First-principles data

- HgZn3S4 [Cm], (010) surface, 5.9 Å film: PBEsol+D3(BJ) calculated smallest direct gap 2.410 eV
- GeO2 [No. 20], (110)-oriented surface, 13.2 Å film: PBE calculated smallest direct gap 0.687 eV; vs experimental value: bulk GeO2 (rutile, P42/mnm): band gap = 4.68 eV (10 K, optical absorption)